Computed values

| Formula | Symmetry | System | Functional | Remark | Result | lab value |
|---|---|---|---|---|---|---|
| β-MgCl2 | - | +0.5% biaxial strain in the (0001) plane | rVV10 | without LO-TO splitting | highest phonon wavenumber at q = 0 (without LO–TO splitting) 328 cm^-1 | - |
| Li2CdSrH6 | P4/mmm | - | GGA-PBEsol | without LO-TO splitting | highest phonon wavenumber at q = 0 (without LO–TO splitting) 1579 cm^-1 | - |
| δ-NbH2 | - | - | PW91 | - | elastic tensor component C44 81.41 GPa; νH 0.312; longitudinal sound velocity vl (polycrystalline) 6.465 km/s; transverse sound velocity vt of the polycrystalline aggregate 3.379 km/s; θD from elastic constants 564.9 K | - |
| TaAl | P4/mmm | - | GGA-PBEsol | without LO-TO splitting | highest phonon wavenumber at q = 0 (without LO–TO splitting) 305 cm^-1 | - |
| Mg2ZrSnO6 | P4/mmm | - | r2SCAN meta-GGA | - | calculated min. direct gap 1.550 eV | - |
| HfTi3Ge2Si6 | P2 | at 3 GPa | GGA-PBE | - | lattice constant a 4.889 angstrom; cell length b 8.387 angstrom; c-axis lattice parameter 4.988 angstrom; ρ 5.919 g/cm3; average nearest-neighbor distance 2.580 angstrom; minimum distance from Si to its nearest neighbors 2.560 angstrom | - |
| YSc2N3 | Cmcm | -0.75% uniaxial strain along [010] | GGA-PBE | - | hole eff. mass (directional harmonic avg.) 0.350 mₑ; ΔE vs. the undeformed cell 0.200 meV atom⁻¹; σ (uniaxial, tension positive) -0.582 GPa | - |
| Zr2TiSiO8 | Cmmm | - | GGA-PBE | - | E_f -2.97 eV/atom | - |
| Cd4S3Te | P3m1 | -3.6% biaxial strain in the (0001) plane | WC | - | calculated bandgap 0.00 eV | - |
| HfSSe | - | sheet, +0.5% biaxial strain in its plane | r2SCAN meta-GGA | doubtful | electron affinity 4.88 eV | - |
| Bi4S3Te3 | - | sheet, +0.8% biaxial strain in its plane | PBE+D3(BJ) | - | calculated min. direct gap 0.766 eV | - |
| C40 VSi2 | P6_222 | +3% biaxial strain in the (0001) plane | GGA-PBE | - | density of states within about 0.2 eV of the Fermi energy 0.551 states/eV per atom | - |
| TiWO5 | I4mm | - | GGA-PBE | doubtful | hole eff. mass (directional harmonic avg.) 1.474 mₑ | - |
| Co2GaAl | P4/mmm | - | MACE-MPA-0 (machine-learned potential) | - | E_f -0.45 eV/atom | - |
| PbGeC2 | P-4m2 | - | DFT-LDA | - | hole eff. mass (directional harmonic avg.) 0.169 mₑ; Voigt–Reuss–Hill shear modulus 94.11 GPa; E_Hill 228.1 GPa; elastic tensor component C11 280.2 GPa; elastic tensor component C12 28.56 GPa | - |
| KCd4P3 | R-3m | -1.5% biaxial strain in the (0001) plane | PET-OMAD-S (machine-learned potential) | - | ΔE vs. the undeformed cell 4.098 meV atom⁻¹; mean biaxial stress (tension positive) -1.900 GPa | - |
| SiSn | F-43m | - | GGA-PBE | - | E_f 0.16 eV/atom | - |
| GaAl2 | I4/mmm | at 7.5 GPa | revPBE | - | density of states within about 0.2 eV of the Fermi energy 0.382 states/eV per atom | - |
| CdSMoO6 | - | sheet | r2SCAN meta-GGA | - | calculated min. direct gap 3.339 eV | - |
| WTe2 | - | sheet | PW91 | - | electron affinity 3.71 eV | - |
| RhPtPb4 | Cmme | +1% uniaxial strain along [100] | MACE-MPA-0 (machine-learned potential) | - | mean atomic volume 23.8 Å³ per atom | - |
| PbReS2Se2 | P3m1 | at 3 GPa | GGA-PBEsol | - | density of states within about 0.2 eV of the Fermi energy 0.879 states/eV per atom | - |
| Sn3Sb4 | I-43d | at 20 GPa | PET-OMAD-S (machine-learned potential) | - | mean atomic volume 22.0 Å³ per atom | - |
| MoSTe | - | sheet, -1% uniaxial strain along a shortest lattice vector | r2SCAN meta-GGA | doubtful | electron affinity 4.95 eV | - |
| Sr2IrO4 | I4/mmm | at 1.5 GPa | GGA-PBE | - | volume change -1.078 % | - |
| MnFeCo6 | P4/mmm | - | revPBE | - | magnetic moment 1.77 μB per atom | - |
| IrO2 | P42/mnm | at 4 GPa | vdW-DF2 | - | mean atomic volume 11.4 Å³ per atom | IrO2 (P42/mnm) at ambient pressure: volume = 10.68 Å³/atom (diffraction) |
| AlSn | Pm-3m | - | GGA-PBE | - | ρ 5.318 g/cm3; average nearest-neighbor distance 3.092 angstrom; lattice constant a 3.570 angstrom; closest interatomic contact involving tin 3.092 angstrom | - |
| HfSnO4 | P4/mmm | - | MACE-MPA-0 (machine-learned potential) | - | mean atomic volume 11.0 Å³ per atom | - |
| YGa2N3 | Immm | - | GGA-PBEsol | - | effective mass of electrons 0.12 mₑ | - |
| Ba2TiTaO6 | P4/mmm | -3% biaxial strain in the (110) plane | GGA-PBE | - | density of states within about 0.2 eV of the Fermi energy 0.213 states/eV per atom; ΔE vs. the undeformed cell 27.77 meV atom⁻¹; mean biaxial stress (tension positive) -11.57 GPa | - |
| SnGe3Te4 | C2/m | - | DFT-LDA | - | E_f -0.10 eV/atom | - |